Calculated properties

When HgSe (F-43m) is measured, the shear modulus is 14.8 GPa (isotropic average of measured elastic constants). When HgSe (zinc blende, F-43m) is measured, the hole mass is 0.78 m_e.
Q: What does LDA give for cinnabar-type HgSe [P3221]?
A: The hole eff. mass (directional harmonic avg.) is 0.795 m_e, the Hill-averaged shear modulus GH is 19.15 GPa, the aggregate Young's modulus Y (VRH) is 50.18 GPa, the elastic stiffness c11 is 63.86 GPa and the elastic stiffness c12 is 24.86 GPa.

Task: estimate the PBE result for Ba₂SrTi₃O₉ [Cmmm, orthorhombic] (at 4 GPa) (remark: doubtful).
Answer: hole eff. mass (directional harmonic avg.) 1.175 m_e

Task: estimate the BLYP result for LiCu₃O₂ [R3̄m, rhombohedral] (at 2.5 GPa).
Answer: hole eff. mass (directional harmonic avg.) 0.508 m_e

Task: estimate the mBJ result for rhombohedral LaAlO₃ (+3% biaxial strain in the (11-20) plane, other dimensions held).
Answer: hole eff. mass (directional harmonic avg.) 1.579 m_e